First-principles data

compound	space group	case	functional	remark	result	experiment
Nb2CN	P4/nmm, No. 129	-0.8% [001] uniaxial strain	PET-OMAD-S (machine-learned potential)	-	energy relative to the unstrained cell 0.991 meV/atom; uniaxial stress, positive in tension -3.776 GPa	-
Al5Ga5C6As2	P3m1, No. 156	+0.5% isotropic strain within the (0001) plane	DFT (PBEsol)	-	volume 14.3 Å³/atom	-
lead tin oxide (PbSnO2)	P4/nmm, No. 129	-	vdW-DF-C09	-	hole mass (harmonic mean over directions) 2.101 m_e; shear modulus (Hill average) 17.71 GPa; Young's modulus (Hill average) 45.47 GPa; elastic constant C11 79.55 GPa; elastic constant C12 73.85 GPa	-
Al2AsSb	P3m1, No. 156	-	PBE+D3(BJ)	-	hole mass (harmonic mean over directions) 0.233 m_e; shear modulus (Hill average) 33.67 GPa; Young's modulus (Hill average) 85.19 GPa; elastic constant C11 109.6 GPa; elastic constant C12 40.30 GPa	-
molybdenum tin sulfide (Mo3SnS8)	P-6m2, No. 187	+1% isotropic strain within the (0001) plane	r²SCAN+D3(BJ)	-	energy relative to the unstrained cell 2.959 meV/atom; mean in-plane stress, positive in tension 2.635 GPa	-
Sn2CO2	-	sheet	WC	-	electron affinity 6.24 eV	-
HfSn2S3Se3	P3m1	-	DFT (LDA)	-	formation energy -0.76 eV/atom	-
Sn4SiSe10	P-3m1, No. 164	-	hybrid DFT (HSE06)	-	calculated band gap 0.87 eV	-
NbSiCSn	Cm, No. 8	-	DFT (PBEsol)	-	density of states within about 0.4 eV of the Fermi level 0.456 states/eV per atom	-
Al2Ga2NP3	Pm, No. 6	+4.5% [010]/[001] shear strain	DFT (PBE)	-	energy relative to the unstrained cell 5.436 meV/atom; shear stress 2.132 GPa	-
TiP (titanium phosphide)	P6_3/mmc, No. 194	-	DFT (PBE)	doubtful: it includes the strain energy of another functional's geometry	formation energy -1.21 eV/atom	formation enthalpy -283 kJ/mol, or -1.47 eV/atom (hexagonal, 298 K)
FeSb (iron monoantimonide)	P6_3/mmc, No. 194	-	DFT (PBEsol)	doubtful	volume 16.4 Å³/atom	-
intermetallic MnFe3Pd2Pt2	P4mm, No. 99	-	DFT (r2SCAN)	-	magnetic moment 1.87 μB/atom	-
RbNaPb2Cl6	P4/mmm	-	MACE-MPA-0 (machine-learned potential)	without LO-TO splitting	highest zone-center phonon 264 cm-1	-
rock-salt hafnium carbide	Fm-3m, No. 225	-	PET-MAD-S 1.6 (machine-learned potential)	-	volume 12.5 Å³/atom	-
SnSi2O6	C2, No. 5	-1.2% isotropic strain within the (100) plane	rigid-ion Morse (force field)	-	energy relative to the unstrained cell 0.701 meV/atom; mean in-plane stress, positive in tension -0.650 GPa	-
indium gallium aluminum nitride (InGa6AlN8)	Pm, No. 6	+1% isotropic strain within the (010) plane	HSE06@PBE	-	calculated smallest direct gap 2.553 eV	-
SnHf2SiO8	Cmm2, No. 35	-	mBJ	-	electron effective mass 0.57 m_e	-
sodium manganese arsenide (NaMnAs)	P4/nmm, No. 129	+2.25% [110]/[001] shear strain	DFT (PBEsol)	-	largest spin moment on one atom 3.512 μB	unstrained NaMnAs (P4/nmm): ordered moment 4.01 μB (powder, for Mn, 14 K, neutron diffraction)
B32 GaLi	-	-	DFT (LDA)	-	volume 14.0 Å³/atom	volume 14.54 Å³/atom (diffraction)
hafnium niobium oxide (HfNb3O8)	Cmmm, No. 65	+0.8% [100] uniaxial strain	MACE-MPA-0 (machine-learned potential)	-	volume 12.5 Å³/atom	-
intermetallic LiAg2Al2	P4/nmm, No. 129	-	DFT (PBEsol)	doubtful	density of states within about 0.2 eV of the Fermi level 0.460 states/eV per atom	-
Y4As2S3	P-6m2, No. 187	-	DFT (r2SCAN)	-	volume 25.6 Å³/atom	-
Zn2SSe	P3m1	-	DFT (LDA)	-	formation energy -0.80 eV/atom	-
Ge3Si2	R3m, No. 160	-	DFT (LDA)	-	hole mass (harmonic mean over directions) 0.072 m_e	-
vanadium tungsten silicide (VW4Si10)	I4/mmm, No. 139	at 6 GPa	TPSS	-	density of states within about 0.4 eV of the Fermi level 0.202 states/eV per atom	-
cubic perovskite calcium hafnate	-	-	DFT (r2SCAN)	doubtful	hole mass (harmonic mean over directions) 1.276 m_e	-
zinc lead oxide (ZnPb3O4)	P4mm, No. 99	+0.5% [100] uniaxial strain	PBE+D3(BJ)	-	volume 18.4 Å³/atom	-
Ga2TeSe	P3m1, No. 156	-2.4% isotropic strain within the (0001) plane	PBE+D3(BJ)	doubtful	electron effective mass 0.11 m_e	-
W3MoSe7Te	Cm	+3.38% shear strain between [001] and [010]	DFT (PBE)	-	hole mass (harmonic mean over directions) 0.953 m_e	-
gallium aluminum arsenide (Ga3AlAs4)	P3m1, No. 156	-	HSE06@PBE	-	calculated smallest direct gap 1.460 eV	Ga0.75Al0.25As (alloy, F-43m): band gap 1.81 eV (film, 300 K, direct, reflectivity)
Ba3In2O6	I4/mmm	-0.8% biaxial strain in the (100) plane	DFT (PBE)	-	electron effective mass 0.31 m_e	-